DFT results

compound; symmetry; case; measured; theory; calculated VBM–CBM gap [eV]
Ag₈Sn₃(1 0 0); C2/m; 4.5 Å thick layer; -; HISS; 0.00
BeNaAgSiSe₄; I-4; -; -; MVS; 2.71
ScVB4; P6/mmm; (11-20) surface, 7.6 Å film; -; HSE06; 0.00
Cd₃S₂Se; P6₃mc; -; -; HSE12s; 1.86
ZrICl; C2/m; -; -; HSE06+D3; 1.09
PdPtAg2O4; P2/m; -; -; B3LYP; 1.37
KAuS₃; C2/c; -; -; HSE06; 2.74
ScHf₄Zn₅(1 1 0); P4/mmm; 6.9 Å thick layer; -; HSE06; 0.00
Zn₄TeSe₃; R-3m; -; -; HSE06+D3; 2.15
IrTe₅; -; (010)-oriented slab, slab thickness of about 8 Å; -; r2SCAN; 0.00
LiAg₃Ru₂O₆(0 1 0); C2/m; 8.9 Å thick layer; bulk LiAg3Ru2O6 (C2/m): band gap = 0.1 eV (powder, optical conductivity); HSE06; 0.00
SnCd₃S₄; I-42m; -; -; HSEsol; 1.87